Relaxed structures from a DFT study of O on N's site in Si3N4 (P31c)

They can include metastable forms and reference structures, such as a clean host or a free molecule. Learned potentials proposed many of the starting structures, and made any amorphous part.

A periodic cell (N47OSi36, charge -3), relaxed in r2SCAN with forces of up to 0.28 eV/Å left:
84
Lattice="3.8763 -6.7139 5.6197 -7.7525 0 5.6197 -3.8763 -6.7139 -5.6197" pbc="T T T"
N -3.879 -6.743 -4.038
N -2.609 -8.835 -2.659
N -6.381 -6.729 -2.625
N -2.628 -4.674 -2.594
N -5.071 -9.327 -1.301
N -3.969 -6.753 -1.343
N -8.778 -6.402 -1.275
N -1.15 -2.672 -1.297
N -1.655 -11.122 -1.234
Si -5.521 -6.17 -1.22
N -5.618 -4.431 -1.245
Si -3.402 -8.473 -1.12
Si -2.494 -5.798 -1.117
O -2.177 -7.357 -0.182
Si -6.172 -9.621 -0.028
Si -7.956 -7.279 -0.015
Si -0.355 -7.212 -0.012
Si -5.239 -3.312 0.011
Si -2.304 -2.964 -0.015
Si -1.703 -9.792 0.153
N -6.311 -6.773 0.194
N -2.664 -4.642 0.202
N -5.565 -9.058 1.52
N -8.761 -6.997 1.501
N -4.991 -4.127 1.543
N -1.689 -2.358 1.516
Si 0.267 -11.738 1.649
N -1.227 -10.892 1.569
Si -2.355 -7.958 1.619
Si -10.297 -7.828 1.611
Si -5.436 -7.323 1.605
Si -3.524 -5.105 1.627
Si -1.624 -0.615 1.638
N -0.882 -6.985 1.672
N -3.815 -6.81 1.658
N -7.717 -4.413 2.331
N -3.897 -11.177 2.523
N 0.038 -4.453 2.559
Si -7.892 -6.092 2.724
Si -4.114 -12.869 2.803
Si -2.312 -10.511 2.841
Si -5.248 -10.15 2.829
Si -6.162 -3.825 2.786
Si -9.136 -3.497 2.777
Si -1.343 -3.454 2.829
Si -0.152 -6.134 2.886
Si 1.619 -3.808 2.876
N -6.509 -11.338 3.02
N -6.267 -6.662 2.952
N -2.616 -4.642 3.024
N -6.506 -2.135 3.043
N 1.478 -6.681 3.06
N -2.658 -8.849 3.151
N -8.513 -6.105 4.279
N -5.588 -4.413 4.338
N -5.114 -9.319 4.364
N -0.999 -6.392 4.4
Si -5.531 -6.161 4.448
Si -7.443 -1.727 4.442
Si -6.446 -12.303 4.471
Si -3.602 -8.435 4.502
N -3.885 -6.725 4.487
Si 2.282 -6.105 4.478
Si -2.555 -5.621 4.452
N -0.005 -8.986 5.318
N -7.902 -8.923 5.327
N -3.886 -2.259 5.309
Si -6.341 -9.574 5.622
Si -0.205 -7.291 5.633
Si -5.235 -3.296 5.625
N -6.58 -11.289 5.839
N -6.341 -6.783 5.817
N 1.435 -6.774 5.834
N -2.686 -4.596 5.831
N -6.5 -2.128 5.817
N -2.65 -8.864 5.885
N -5.645 -9.041 7.162
N -1.038 -7.028 7.153
N -5.032 -4.111 7.158
Si -2.567 -7.847 7.275
Si -5.546 -7.31 7.256
N -3.889 -6.74 7.27
Si -3.573 -5.036 7.258
N -3.855 -6.741 10.071

A periodic cell (N47OSi36, charge -2, atomic moments summing to 0.4 μB), relaxed in r2SCAN with forces of up to 0.18 eV/Å left:
84
Lattice="3.8763 -6.7139 5.6197 -7.7525 0 5.6197 -3.8763 -6.7139 -5.6197" pbc="T T T"
N -3.85 -6.724 -3.963
N -6.331 -6.672 -2.605
N -2.61 -4.58 -2.59
N -2.609 -8.817 -2.44
N -1.379 -11.236 -1.415
N -5.112 -9.217 -1.259
N -8.776 -6.406 -1.272
N -1.007 -6.354 -1.274
N -5.579 -4.356 -1.299
N -1.137 -2.624 -1.277
N -3.872 -6.662 -1.181
Si -5.483 -6.115 -1.182
Si -2.564 -5.582 -1.156
Si -3.516 -8.457 -0.76
O -2.971 -9.957 -0.079
Si -1.36 -10.168 -0.039
Si -6.203 -9.578 -0.001
Si -7.977 -7.251 0.013
Si -0.335 -7.296 0.031
Si -5.221 -3.239 -0.027
Si -2.284 -2.873 0.01
N -6.342 -6.702 0.206
N -2.659 -4.543 0.226
Si -2.623 -7.741 1.396
N -1.13 -10.867 1.545
N -8.782 -7.015 1.548
N -5.027 -4.015 1.527
N -1.66 -2.296 1.536
N -5.634 -9.014 1.557
Si -5.482 -7.268 1.611
N -1.037 -6.901 1.566
Si -1.608 -0.561 1.649
Si 0.347 -11.744 1.657
Si -10.302 -7.866 1.746
N -3.915 -6.583 1.73
Si -3.555 -4.936 1.666
N -3.882 -11.184 2.512
N -7.741 -4.463 2.473
N 0.044 -4.418 2.618
Si -4.095 -12.864 2.818
Si -2.311 -10.502 2.762
Si -5.231 -10.145 2.799
Si -7.969 -6.152 2.815
Si -0.211 -6.115 2.842
Si -6.174 -3.814 2.802
Si -9.092 -3.434 2.803
N -2.718 -8.812 2.884
Si 1.631 -3.782 2.885
Si -1.315 -3.365 2.882
N -6.48 -11.34 3.014
N -6.334 -6.679 3.009
N 1.412 -6.736 3.022
N -2.61 -4.535 3.047
N -6.536 -2.13 3.022
N -5.048 -9.313 4.329
N -5.585 -4.397 4.348
Si -6.436 -12.312 4.45
Si -3.558 -8.386 4.365
N -1.029 -6.381 4.368
Si 2.303 -6.197 4.405
Si -5.533 -6.146 4.446
Si -2.566 -5.564 4.446
N -3.886 -6.689 4.461
Si -7.405 -1.731 4.48
N -7.826 -8.988 5.334
N 0.022 -8.923 5.301
N -3.91 -2.225 5.318
Si -6.208 -9.594 5.607
Si -0.204 -7.236 5.622
Si -5.237 -3.276 5.64
N -6.527 -11.297 5.836
N -2.625 -8.789 5.782
N -6.369 -6.786 5.81
N 1.452 -6.723 5.821
N -2.693 -4.563 5.839
N -6.521 -2.14 5.897
N -5.565 -9.033 7.139
Si -2.566 -7.827 7.24
Si -5.532 -7.299 7.235
N -1.024 -7.015 7.156
N -5.041 -4.089 7.156
N -3.894 -6.711 7.265
Si -3.574 -5.005 7.269
N -3.831 -6.769 10.085

A periodic cell (N47OSi36, charge -5), relaxed in r2SCAN with forces of up to 0.22 eV/Å left:
84
Lattice="3.8763 -6.7139 5.6197 -7.7525 0 5.6197 -3.8763 -6.7139 -5.6197" pbc="T T T"
N -3.867 -6.743 -4.044
N -6.379 -6.697 -2.65
N -2.648 -8.828 -2.611
N -2.614 -4.663 -2.597
N -1.584 -11.149 -1.276
N -5.134 -9.344 -1.261
N -3.968 -6.676 -1.341
N -8.769 -6.411 -1.275
N -5.65 -4.387 -1.262
N -1.139 -2.677 -1.308
Si -5.515 -6.128 -1.241
Si -2.479 -5.803 -1.12
Si -3.591 -8.467 -0.703
O -2.15 -7.316 -0.196
Si -6.232 -9.654 -0.001
Si -7.936 -7.294 -0.013
Si -0.354 -7.222 -0.014
Si -5.237 -3.286 -0.008
Si -2.289 -2.949 -0.019
Si -1.695 -9.795 0.123
N -6.299 -6.78 0.148
N -2.629 -4.612 0.205
Si -5.22 -7.44 1.411
Si -2.477 -7.94 1.536
N -8.752 -7.019 1.494
N -4.973 -4.059 1.532
N -1.679 -2.34 1.517
N -1.219 -10.899 1.566
N -5.774 -9.12 1.595
Si -1.611 -0.598 1.632
Si 0.273 -11.744 1.66
Si -10.296 -7.859 1.665
N -0.883 -7.009 1.666
Si -3.499 -5.012 1.656
N -3.755 -6.646 1.804
N -7.7 -4.434 2.308
N -3.915 -11.162 2.506
N 0.044 -4.454 2.585
Si -7.821 -6.142 2.697
Si -4.115 -12.854 2.797
Si -2.327 -10.469 2.804
Si -5.296 -10.167 2.841
Si -6.155 -3.834 2.774
Si -9.112 -3.514 2.767
N -6.192 -6.693 2.862
Si -0.162 -6.144 2.866
Si 1.609 -3.76 2.907
Si -1.309 -3.418 2.861
N -6.514 -11.394 3.033
N -6.506 -2.142 3.039
N -2.686 -8.827 3.137
N 1.468 -6.711 3.051
N -2.599 -4.575 3.053
N -8.47 -6.112 4.252
N -5.595 -4.43 4.325
N -5.101 -9.352 4.38
N -1.004 -6.384 4.395
Si -5.53 -6.196 4.383
Si 2.293 -6.114 4.447
Si -2.567 -5.618 4.437
Si -7.433 -1.742 4.448
Si -6.445 -12.331 4.485
Si -3.607 -8.435 4.494
N -3.882 -6.733 4.513
N 0.007 -8.966 5.299
N -7.876 -8.933 5.317
N -3.925 -2.276 5.284
Si -6.333 -9.589 5.622
Si -0.2 -7.275 5.623
Si -5.261 -3.314 5.626
N -6.571 -11.304 5.844
N -6.327 -6.798 5.791
N 1.443 -6.766 5.819
N -2.723 -4.629 5.838
N -6.518 -2.144 5.828
N -2.645 -8.848 5.88
N -1.035 -7.028 7.15
N -5.627 -9.054 7.155
Si -5.553 -7.321 7.239
N -5.052 -4.117 7.162
Si -2.568 -7.846 7.275
N -3.898 -6.754 7.285
Si -3.602 -5.047 7.272
N -3.851 -6.766 10.077

A periodic cell (N47OSi36, charge -4, atomic moments summing to 0.4 μB), relaxed in r2SCAN with forces of up to 0.26 eV/Å left:
84
Lattice="3.8763 -6.7139 5.6197 -7.7525 0 5.6197 -3.8763 -6.7139 -5.6197" pbc="T T T"
N -3.874 -6.745 -4.041
N -2.652 -8.834 -2.611
N -6.378 -6.719 -2.628
N -2.616 -4.67 -2.597
N -1.583 -11.159 -1.274
N -5.109 -9.344 -1.298
N -3.962 -6.717 -1.344
N -8.774 -6.403 -1.275
N -5.633 -4.41 -1.257
N -1.143 -2.677 -1.298
Si -5.509 -6.152 -1.225
Si -2.488 -5.799 -1.115
Si -3.451 -8.505 -0.947
O -2.142 -7.349 -0.214
Si -6.191 -9.624 -0.021
Si -7.958 -7.279 -0.008
Si -0.352 -7.216 -0.01
Si -5.24 -3.299 -0.001
Si -2.3 -2.961 -0.016
Si -1.669 -9.806 0.118
N -6.316 -6.766 0.183
N -2.657 -4.63 0.205
N -5.642 -9.061 1.549
Si -2.44 -7.98 1.53
N -8.764 -7.01 1.513
N -4.989 -4.096 1.537
N -1.685 -2.355 1.515
N -1.214 -10.903 1.559
Si -5.418 -7.33 1.578
Si -3.526 -5.078 1.634
Si -1.618 -0.611 1.64
Si 0.275 -11.744 1.653
Si -10.305 -7.848 1.652
N -0.908 -7.004 1.664
N -3.827 -6.751 1.685
N -7.709 -4.415 2.319
N -3.898 -11.17 2.507
N 0.039 -4.465 2.576
Si -7.882 -6.097 2.726
Si -4.109 -12.86 2.801
Si -2.31 -10.487 2.812
Si -5.257 -10.151 2.828
Si -6.158 -3.823 2.782
Si -9.124 -3.5 2.774
Si -1.337 -3.451 2.838
N -6.258 -6.662 2.941
Si -0.168 -6.155 2.871
Si 1.611 -3.793 2.901
N -6.504 -11.354 3.022
N -2.615 -4.632 3.026
N -6.505 -2.135 3.043
N -2.669 -8.837 3.133
N 1.463 -6.716 3.059
N -8.487 -6.079 4.284
N -5.588 -4.411 4.336
N -5.095 -9.333 4.366
N -1.004 -6.392 4.401
Si -5.532 -6.162 4.439
Si -2.56 -5.618 4.448
Si -6.447 -12.312 4.473
Si -3.595 -8.431 4.488
N -3.887 -6.724 4.492
Si 2.291 -6.126 4.457
Si -7.435 -1.738 4.451
N 0 -8.977 5.31
N -7.858 -8.925 5.314
N -3.902 -2.258 5.308
Si -6.318 -9.584 5.62
Si -0.201 -7.284 5.63
Si -5.243 -3.298 5.632
N -6.564 -11.299 5.842
N -6.333 -6.777 5.819
N 1.441 -6.773 5.829
N -2.704 -4.6 5.835
N -6.508 -2.134 5.834
N -2.646 -8.849 5.881
N -5.624 -9.046 7.157
N -1.035 -7.026 7.154
N -5.042 -4.104 7.166
Si -2.567 -7.842 7.275
Si -5.547 -7.315 7.253
N -3.892 -6.739 7.277
Si -3.587 -5.033 7.267
N -3.847 -6.76 10.073

A periodic cell (N47OSi36, charge -2, atomic moments summing to 0.4 μB), relaxed in r2SCAN with forces of up to 0.22 eV/Å left:
84
Lattice="3.8763 -6.7139 5.6197 -7.7525 0 5.6197 -3.8763 -6.7139 -5.6197" pbc="T T T"
N -3.867 -6.709 -3.972
N -6.346 -6.662 -2.6
N -2.623 -4.577 -2.593
N -2.626 -8.801 -2.466
N -1.387 -11.164 -1.353
N -5.172 -9.17 -1.298
N -8.79 -6.39 -1.266
N -1.022 -6.361 -1.264
N -5.595 -4.359 -1.265
N -1.155 -2.611 -1.277
N -3.895 -6.659 -1.199
Si -5.5 -6.111 -1.176
Si -2.583 -5.579 -1.164
Si -3.548 -8.485 -0.879
O -3.114 -10.002 -0.174
Si -6.218 -9.559 -0.006
Si -7.989 -7.235 0.018
Si -0.259 -7.249 0.027
Si -5.231 -3.241 -0.001
Si -2.301 -2.87 0.007
Si -1.469 -10.016 0.059
N -6.349 -6.698 0.218
N -2.673 -4.545 0.219
Si -2.545 -7.853 1.431
N -5.603 -8.997 1.539
N -1.026 -6.892 1.536
N -5.029 -4.041 1.542
N -1.679 -2.285 1.527
Si 0.32 -11.723 1.648
N -1.159 -10.857 1.571
Si -5.492 -7.253 1.632
N -8.792 -7 1.554
Si -1.625 -0.548 1.648
Si -10.318 -7.843 1.728
N -3.891 -6.649 1.695
Si -3.555 -4.984 1.654
N -3.887 -11.17 2.528
N -7.75 -4.451 2.49
N 0.03 -4.401 2.618
Si -4.107 -12.849 2.823
Si -2.313 -10.501 2.803
Si -5.228 -10.125 2.805
Si -7.981 -6.14 2.824
Si -0.22 -6.101 2.829
Si -6.178 -3.803 2.813
Si -9.108 -3.423 2.804
Si 1.628 -3.777 2.915
Si -1.344 -3.362 2.862
N -6.483 -11.313 3.014
N -2.712 -8.818 2.955
N -6.337 -6.661 3.023
N 1.415 -6.688 3.031
N -2.617 -4.552 3.034
N -6.542 -2.117 3.032
N -5.062 -9.295 4.339
Si -3.57 -8.38 4.405
N -1.034 -6.378 4.358
Si 2.294 -6.128 4.43
Si -2.564 -5.559 4.448
N -5.584 -4.378 4.356
Si -6.451 -12.285 4.454
N -3.884 -6.678 4.467
Si -5.518 -6.12 4.452
Si -7.426 -1.709 4.48
N -7.821 -8.941 5.331
N 0.004 -8.918 5.313
N -3.926 -2.21 5.337
Si -6.231 -9.578 5.612
Si -0.211 -7.225 5.621
Si -5.253 -3.261 5.655
N -6.528 -11.279 5.846
N -2.636 -8.79 5.815
N -6.337 -6.738 5.827
N 1.438 -6.707 5.824
N -2.696 -4.545 5.834
N -6.537 -2.123 5.894
N -5.577 -9.011 7.148
N -1.03 -6.998 7.157
N -5.046 -4.071 7.173
Si -2.567 -7.812 7.256
Si -5.523 -7.276 7.259
N -3.887 -6.693 7.273
Si -3.576 -4.985 7.272
N -3.846 -6.742 10.084

A periodic cell (N47OSi36, charge -3), relaxed in r2SCAN with forces of up to 0.26 eV/Å left:
84
Lattice="3.8763 -6.7139 5.6197 -7.7525 0 5.6197 -3.8763 -6.7139 -5.6197" pbc="T T T"
N -3.859 -6.729 -3.991
N -6.357 -6.664 -2.605
N -2.607 -4.578 -2.602
N -2.635 -8.798 -2.475
N -1.374 -11.141 -1.319
N -5.197 -9.152 -1.313
N -3.919 -6.615 -1.253
N -8.793 -6.389 -1.269
N -1.018 -6.356 -1.269
N -1.153 -2.613 -1.277
Si -5.509 -6.093 -1.187
Si -2.588 -5.579 -1.171
N -5.627 -4.346 -1.244
Si -3.561 -8.474 -0.873
O -3.162 -10.049 -0.238
Si -6.217 -9.556 -0.009
Si -7.986 -7.234 0.015
Si -0.235 -7.244 0.019
Si -5.238 -3.238 0.008
Si -2.304 -2.873 0.007
Si -1.535 -9.897 0.208
N -6.348 -6.699 0.214
N -2.669 -4.548 0.216
Si -2.49 -8.006 1.357
N -5.61 -8.997 1.541
N -1.025 -6.902 1.511
N -5.019 -4.041 1.546
N -1.683 -2.287 1.524
Si 0.323 -11.745 1.649
N -1.161 -10.93 1.602
Si -5.473 -7.251 1.625
N -8.79 -7.001 1.55
Si -3.549 -5.019 1.648
Si -1.625 -0.546 1.647
Si -10.316 -7.855 1.725
N -3.879 -6.675 1.69
N -3.884 -11.163 2.527
N -7.74 -4.449 2.487
N 0.032 -4.403 2.619
Si -4.108 -12.84 2.819
Si -2.306 -10.487 2.808
Si -5.223 -10.12 2.808
Si -7.977 -6.141 2.82
Si -0.23 -6.109 2.806
Si -6.169 -3.8 2.813
Si -9.101 -3.422 2.8
Si -1.343 -3.363 2.861
N -6.477 -11.312 3.013
N -2.725 -8.816 2.982
N -6.332 -6.661 3.021
N 1.415 -6.682 3.032
N -2.615 -4.559 3.028
Si 1.632 -3.771 2.962
N -6.539 -2.114 3.034
N -5.06 -9.298 4.347
N -1.034 -6.386 4.349
Si -3.573 -8.381 4.418
Si -5.508 -6.116 4.445
Si 2.292 -6.094 4.438
Si -2.561 -5.561 4.442
N -5.58 -4.375 4.358
Si -6.457 -12.278 4.457
N -3.881 -6.677 4.475
Si -7.428 -1.702 4.48
N -7.798 -8.931 5.325
N 0 -8.92 5.312
N -3.93 -2.211 5.34
Si -6.239 -9.581 5.613
Si -0.21 -7.225 5.615
Si -5.254 -3.263 5.664
N -2.64 -8.784 5.832
N -6.322 -6.718 5.827
N 1.436 -6.713 5.821
N -2.698 -4.544 5.831
N -6.513 -11.285 5.855
N -6.537 -2.127 5.886
N -5.569 -9.007 7.148
N -1.031 -6.991 7.153
N -5.048 -4.065 7.186
Si -2.566 -7.804 7.261
Si -5.521 -7.27 7.262
N -3.885 -6.686 7.279
Si -3.577 -4.976 7.276
N -3.851 -6.737 10.08

A periodic cell (N47OSi36, charge -4, atomic moments summing to 0.4 μB), relaxed in r2SCAN with forces of up to 0.22 eV/Å left:
84
Lattice="3.8763 -6.7139 5.6197 -7.7525 0 5.6197 -3.8763 -6.7139 -5.6197" pbc="T T T"
N -3.855 -6.731 -3.995
N -6.355 -6.655 -2.612
N -2.606 -4.578 -2.598
N -2.64 -8.785 -2.496
N -1.3 -11.18 -1.35
N -5.192 -9.149 -1.304
N -3.917 -6.612 -1.25
N -8.783 -6.38 -1.277
N -0.988 -6.316 -1.296
N -5.628 -4.335 -1.255
N -1.148 -2.621 -1.274
Si -5.505 -6.081 -1.195
Si -2.572 -5.595 -1.163
Si -3.527 -8.442 -0.825
O -3.104 -10.089 -0.406
Si -6.217 -9.556 -0.008
Si -0.341 -7.287 0.015
Si -7.98 -7.233 0.004
Si -5.245 -3.233 0.007
Si -2.303 -2.875 0.011
Si -1.542 -9.884 0.211
N -6.343 -6.699 0.202
N -2.661 -4.548 0.22
Si -2.549 -8.028 1.303
N -8.786 -6.991 1.534
N -1.043 -6.924 1.546
N -5.013 -4.031 1.547
N -1.681 -2.288 1.528
N -1.152 -10.939 1.597
N -5.653 -9.002 1.561
Si -5.453 -7.26 1.608
Si -1.62 -0.544 1.645
Si 0.33 -11.749 1.651
Si -10.309 -7.855 1.719
N -3.877 -6.653 1.701
Si -3.543 -5.01 1.655
N -3.875 -11.138 2.51
N -7.733 -4.436 2.459
N 0.029 -4.413 2.624
Si -4.101 -12.816 2.811
Si -2.298 -10.43 2.782
Si -5.227 -10.115 2.813
Si -7.962 -6.129 2.798
Si -0.237 -6.12 2.815
Si -6.164 -3.799 2.812
Si -9.1 -3.425 2.8
Si -1.333 -3.36 2.877
N -6.461 -11.327 3.01
N -2.699 -8.78 3.047
N -6.324 -6.654 3.001
N 1.407 -6.704 3.038
N -2.619 -4.549 3.04
Si 1.616 -3.761 3.016
N -6.528 -2.112 3.043
N -5.059 -9.303 4.356
Si -3.574 -8.375 4.443
N -1.041 -6.377 4.367
Si 2.305 -6.111 4.425
Si -2.574 -5.56 4.449
N -5.594 -4.381 4.363
Si -6.46 -12.283 4.458
N -3.9 -6.673 4.495
Si -5.538 -6.13 4.455
Si -7.421 -1.715 4.484
N -7.794 -8.963 5.331
N -0.001 -8.917 5.317
N -3.933 -2.212 5.334
Si -6.234 -9.59 5.62
Si -0.21 -7.221 5.62
Si -5.254 -3.271 5.674
N -6.371 -6.746 5.82
N 1.441 -6.716 5.818
N -2.712 -4.543 5.837
N -6.496 -11.297 5.862
N -2.646 -8.784 5.861
N -6.532 -2.13 5.884
N -5.568 -9.011 7.152
Si -5.547 -7.271 7.249
N -1.032 -6.981 7.157
N -5.06 -4.062 7.199
Si -2.571 -7.795 7.276
N -3.901 -6.685 7.287
Si -3.594 -4.971 7.287
N -3.839 -6.757 10.084

A periodic cell (N47OSi36, charge -1), relaxed in r2SCAN with forces of up to 0.28 eV/Å left:
84
Lattice="3.8763 -6.7139 5.6197 -7.7525 0 5.6197 -3.8763 -6.7139 -5.6197" pbc="T T T"
N -3.855 -6.73 -3.96
N -6.335 -6.678 -2.6
N -2.62 -4.596 -2.584
N -2.59 -8.832 -2.483
N -1.395 -11.253 -1.429
N -5.072 -9.208 -1.259
N -8.781 -6.396 -1.274
N -1.029 -6.375 -1.263
N -5.567 -4.369 -1.293
N -1.145 -2.623 -1.275
N -3.878 -6.696 -1.16
Si -5.494 -6.126 -1.177
Si -2.577 -5.583 -1.146
Si -3.448 -8.467 -0.904
Si -1.334 -10.219 -0.051
O -2.924 -9.877 -0.088
Si -6.182 -9.567 -0.005
Si -0.273 -7.261 0.022
Si -7.983 -7.243 0.009
Si -5.226 -3.244 -0.022
Si -2.29 -2.877 0.011
N -6.35 -6.693 0.218
N -2.67 -4.551 0.232
N -1.14 -10.875 1.546
N -5.564 -8.987 1.532
Si -2.621 -7.71 1.498
N -8.788 -7.007 1.544
N -1.038 -6.923 1.541
N -5.038 -4.024 1.53
N -1.663 -2.301 1.537
Si -5.526 -7.242 1.644
Si -1.616 -0.567 1.649
Si 0.339 -11.751 1.659
Si -10.301 -7.862 1.711
N -3.943 -6.591 1.73
Si -3.568 -4.934 1.672
N -3.879 -11.176 2.515
N -7.754 -4.465 2.489
N 0.039 -4.434 2.6
Si -4.097 -12.86 2.816
Si -2.307 -10.508 2.778
Si -5.224 -10.134 2.798
Si -7.992 -6.148 2.822
Si -0.216 -6.131 2.835
Si -6.184 -3.813 2.803
Si -9.106 -3.435 2.809
N -2.706 -8.811 2.926
Si 1.634 -3.81 2.852
Si -1.314 -3.371 2.874
N -6.483 -11.318 3.01
N -6.36 -6.682 3.037
N 1.404 -6.746 3.019
N -2.611 -4.537 3.049
N -6.54 -2.132 3.023
N -5.07 -9.298 4.332
N -5.576 -4.391 4.34
Si -6.443 -12.306 4.441
Si -3.568 -8.386 4.396
N -1.03 -6.39 4.358
Si 2.297 -6.217 4.404
Si -5.521 -6.13 4.449
N -3.882 -6.685 4.466
Si -2.559 -5.562 4.453
Si -7.409 -1.734 4.475
N 0.015 -8.929 5.306
N -3.891 -2.218 5.321
N -7.864 -8.97 5.359
Si -6.23 -9.586 5.612
Si -0.209 -7.242 5.622
Si -5.222 -3.272 5.628
N -6.559 -11.288 5.828
N -2.633 -8.798 5.797
N -6.348 -6.77 5.819
N 1.448 -6.729 5.821
N -2.671 -4.552 5.839
N -6.511 -2.141 5.883
N -5.578 -9.035 7.142
N -5.034 -4.096 7.138
Si -2.562 -7.828 7.248
Si -5.519 -7.302 7.245
N -1.025 -7.01 7.154
N -3.887 -6.71 7.266
Si -3.563 -5.003 7.261
N -3.832 -6.77 10.082

A periodic cell (N95OSi72, charge -3), relaxed in r2SCAN:
168
Lattice="0 13.4278 0 11.6288 6.7139 0 -3.8763 6.7139 -11.2395" pbc="T T T"
Si 2.523 23.552 -11.237
Si 6.028 17.084 -11.11
N -2.692 8.868 -11.027
N 1.241 11.299 -11.012
N -2.461 13.381 -11.043
N 5.303 13.383 -11.031
N 1.203 15.562 -11.03
N -2.627 18.021 -11.028
N 1.429 20.112 -11.037
N 5.082 22.228 -11.026
N -1.739 11.122 -9.714
N 2.857 13.119 -9.709
N 6.527 15.974 -9.7
N -1.149 16.052 -9.707
N 2.192 17.814 -9.718
N -1.021 19.841 -9.725
N 2.73 22.726 -9.706
N 6.065 24.519 -9.724
Si 1.318 12.306 -9.601
Si 6.128 12.834 -9.613
Si -1.655 12.856 -9.617
N 0.002 13.423 -9.593
N 7.758 13.413 -9.609
Si 0.32 15.125 -9.605
Si 8.011 15.14 -9.628
Si 5.393 18.902 -9.627
Si -2.551 19.025 -9.615
Si 2.296 19.551 -9.623
N 6.867 19.872 -9.565
N 3.921 20.062 -9.561
Si 4.214 21.763 -9.607
N -0.003 8.964 -8.754
N 3.886 15.684 -8.718
N 7.785 22.407 -8.685
Si -0.209 7.271 -8.454
Si -1.376 9.991 -8.458
Si 1.579 9.598 -8.445
Si 3.675 13.991 -8.442
Si -2.275 16.334 -8.417
Si 5.469 16.364 -8.411
Si 2.536 16.713 -8.428
Si 7.598 20.719 -8.355
Si 6.403 23.407 -8.435
N -2.646 8.827 -8.236
N 1.219 11.29 -8.215
N 5.303 13.43 -8.218
N -2.385 13.489 -8.184
N 1.254 15.545 -8.216
N -2.638 18.022 -8.222
N 1.436 20.17 -8.24
N 5.129 22.248 -8.211
N 5.147 18.026 -8.081
N -1.018 7.035 -6.919
N 2.189 9.031 -6.906
N -1.163 10.806 -6.909
N 6.596 10.825 -6.911
N 2.863 13.74 -6.908
N 6.061 15.735 -6.869
N -1.648 15.758 -6.885
N 2.717 17.536 -6.889
Si 2.264 7.294 -6.815
Si 0.316 11.718 -6.794
Si 8.077 11.738 -6.812
N 0.033 13.426 -6.77
N 7.758 13.432 -6.816
Si -1.589 14.022 -6.765
Si 6.127 14.008 -6.798
Si 1.337 14.556 -6.79
Si 9.067 14.563 -6.807
N 3.89 20.152 -6.759
N 6.766 20.496 -6.831
Si 5.213 21.265 -6.787
Si 4.205 18.447 -6.744
N 3.882 11.196 -5.946
N 0.011 17.916 -5.935
N 7.747 17.914 -5.918
Si -0.21 6.181 -5.638
Si 2.537 10.155 -5.63
Si 5.461 10.55 -5.625
Si 3.664 12.882 -5.632
Si -1.34 16.886 -5.609
Si 6.395 16.87 -5.603
Si 1.576 17.258 -5.619
Si 9.321 17.253 -5.621
Si 7.548 19.601 -5.588
N 1.442 6.693 -5.432
N 5.095 8.864 -5.41
N 1.253 11.312 -5.409
N 9.021 11.342 -5.442
N 5.305 13.397 -5.415
N 1.215 15.568 -5.404
N 8.948 15.569 -5.415
N 9.198 20.122 -5.391
N 5.112 18.019 -5.34
N -1.153 2.622 -4.092
N -1.009 6.455 -4.12
N 2.754 9.354 -4.096
N 6.071 11.114 -4.096
N 2.835 13.142 -4.114
N 6.594 16.058 -4.065
N 2.188 17.838 -4.09
N 9.93 17.824 -4.086
N 6.745 19.828 -4.054
Si 2.277 6.147 -4.007
N 3.905 6.721 -3.985
Si 4.216 8.423 -3.983
Si 1.316 12.312 -3.987
Si 9.083 12.336 -4.014
Si 6.128 12.85 -3.98
N -0.001 13.428 -3.975
N 7.75 13.438 -4.048
Si 0.308 15.132 -3.978
Si 8.076 15.132 -3.955
Si 9.999 19.552 -3.959
Si 5.209 19.021 -3.94
N 0.045 9.029 -3.29
N 7.771 8.958 -3.124
N 3.855 15.69 -3.122
Si -0.15 7.357 -2.885
Si 7.552 7.28 -2.792
Si 1.591 9.629 -2.836
Si 9.355 9.621 -2.769
Si 6.427 10.003 -2.794
Si 3.626 13.999 -2.825
Si 5.436 16.324 -2.797
Si 2.505 16.723 -2.793
Si 10.274 16.66 -2.823
N 1.476 6.79 -2.659
N 8.989 11.309 -2.681
N 5.145 8.817 -2.601
N 1.24 11.316 -2.591
N 5.249 13.456 -2.632
N 1.246 15.54 -2.601
N 9.019 15.497 -2.583
N 5.064 18.01 -2.558
N 9.178 20.141 -2.578
N 2.652 4.12 -1.263
N 6.73 7.012 -1.269
N 2.18 9.039 -1.293
N 9.953 9.021 -1.266
N 6.58 10.82 -1.296
N 7.664 13.405 -1.349
N 2.839 13.746 -1.282
N 10.863 14.049 -1.331
N 6.02 15.733 -1.272
N 10.486 17.489 -1.29
N 3.871 6.718 -1.162
Si 2.22 7.291 -1.171
Si 10.007 7.33 -1.163
Si 5.195 7.831 -1.172
Si 0.313 11.721 -1.175
N 0.002 13.417 -1.166
Si 6.11 13.984 -1.214
Si 1.297 14.566 -1.158
Si 4.149 5.009 -1.141
Si 8.24 11.682 -1.121
Si 9.135 14.359 -1.103
N 3.876 11.188 -0.313
N 11.478 11.229 -0.294
N 7.753 17.876 -0.31
O 9.443 12.803 -0.175
Si 1.415 3.873 -0.009
Si 7.543 6.141 -0.005
Si 2.529 10.152 -0.008
Si 5.468 10.54 -0.032
Si 3.667 12.879 -0.016
Si 11.272 12.94 -0.01
Si 9.327 17.188 -0.018
